Computed values

At the LDA level, ordered Ba0.5Sr0.5Mg2 (F-43m, no. 216) shows a volume of 30.1 Å³/atom. At the SCAN+rVV10 level, ordered Pd4Sn0.5Ge0.5 (C2/m, no. 12) shows a volume of 16.4 Å³/atom. According to PBEsol0, AgCdCuSe2SiTe2 (P1, no. 1) has a volume of 25.9 Å³/atom. At the PBEsol level, AlAs7Au3In3 (R3m, no. 160) shows a volume of 25.4 Å³/atom. According to PBEsol, Co2FeIr6 (P-31m, no. 162) (remark: not the ground state) has a volume of 13.1 Å³/atom. According to PET-OMAD-S (machine-learned potential), AlBO4Zn (I-4, no. 82) ((001)-plane biaxial strain: -0.8%) has a volume of 10.1 Å³/atom. At the r2SCAN+rVV10 level, ordered Ti3Te0.5Se1.5 (Amm2, no. 38) shows a volume of 19.6 Å³/atom. At the PBEsol level, YScCSe (P-3m1) shows a volume of 17.7 Å³/atom. According to r2SCAN, PdRh2Zn3 (P4/mmm, no. 123) has a volume of 13.5 Å³/atom. According to BEEF-vdW, hcp lead (starting from the C2/m structure) has a volume of 33.0 Å³/atom. As measured, Pb (P63/mmc) has a volume of 29.31 Å³/atom (diffraction). At the MACE-MPA-0 (machine-learned potential) level, LuCo2 (I41/amd) shows a volume of 14.9 Å³/atom. In experiments on LuCo2 (Fd-3m), the volume is 15.06 Å³/atom (diffraction). At the r2SCAN+rVV10+SOC level, AlIrRhZn (F-43m, no. 216) shows a volume of 13.2 Å³/atom. At the PBEsol level, NbTa6 (R-3, no. 148) shows a volume of 17.6 Å³/atom. According to HSEsol, Li4RaSb2 (R-3m, no. 166) ((0001)-plane biaxial strain: -0.5%) has a volume of 24.6 Å³/atom. At the mBEEF level, Ag3AuLa (Imm2, no. 44) shows a volume of 21.7 Å³/atom. According to HSE12s, GaTaV (Imma, no. 74) ((100)-plane biaxial strain: -0.5%) has a volume of 15.0 Å³/atom. At the r2SCAN+rVV10 level, GeSb2Te4 (R3m) (+2% biaxial strain in the (0001) plane) shows a volume of 32.2 Å³/atom. At the SevenNet-l3i5 (machine-learned potential) level, LiZrRhSn (F-43m) shows a volume of 17.0 Å³/atom. According to MS-B86bl, AlCu4Zr (F-43m, no. 216) has a volume of 13.8 Å³/atom. According to r2SCAN, BGa3P6Sb2 (Pmm2, no. 25) has a volume of 20.8 Å³/atom. According to PET-OMAD-S (machine-learned potential), In3P2As (C222) has a volume of 26.3 Å³/atom. At the PBEsol level, F6LiTlZr (P312, no. 149) ((0001)-plane biaxial strain: -1.5%) shows a volume of 16.8 Å³/atom. According to PET-OMAD-S (machine-learned potential), AlB2-type hafnium diboride (P6/mmm, no. 191) (uniaxial [1-100] strain of +1%) has a volume of 9.8 Å³/atom. In experiments on unstrained HfB2 (P6/mmm), the volume is 9.90 Å³/atom (diffraction). At the r2SCAN level, SnGe3 (R3m) (-0.5% biaxial strain in the (0001) plane) shows a volume of 25.7 Å³/atom. According to SevenNet-l3i5 (machine-learned potential), scheelite calcium tungstate (uniaxial [001] strain of +1.5%) has a volume of 13.7 Å³/atom. When unstrained CaWO4 (I41/a) is measured, the volume is 13.03 Å³/atom (diffraction). At the GFN1-xTB (tight binding) level, ordered Si0.75Ge0.25C (P-43m, no. 215) shows a volume of 11.5 Å³/atom. At the PBEsol level, HI2Rb (I4/mcm, no. 140) shows a volume of 36.6 Å³/atom. According to PBEsol, Al2C3Ta (P-3m1, no. 164) ((10-10)-plane biaxial strain: +1%) has a volume of 10.3 Å³/atom. According to PBEsol, AgAlHg2S4 (I-42m, no. 121) has a volume of 22.9 Å³/atom. According to PBEsol, As3B4GaSb2 (R3m, no. 160) has a volume of 17.1 Å³/atom. According to r2SCAN, Ba4SSe7Si2 (Pm, no. 6) has a volume of 30.3 Å³/atom. At the SevenNet-l3i5 (machine-learned potential) level, Ni2ScSi2 (I4/mmm, no. 139) shows a volume of 13.9 Å³/atom.